MACE-MPA-0 (machine-learned potential) predicts that Ni$_4$V$_3$ (I4/mmm) has an elastic stiffness coefficient c$_{44}$ of 93.02 GPa and a Poisson's ratio (Hill) of 0.407. SCAN predicts that wurtzite HgSe has a volume of 29.2 Å³ per atom. In the lab, HgSe (F-43m) shows a volume of 28.15 Å³/atom (diffraction). r2SCAN-L gives Ca2FePbO6 (I4/m) (on the lattice of Sr2FePbO6) a net spin moment of 0.31 Bohr magnetons per atom. GGA-PBEsol gives Sr3HfTiMnO9 (P3m1) (remark: doubtful) a hole effective mass (harmonic mean over directions) of 2.922 m₀.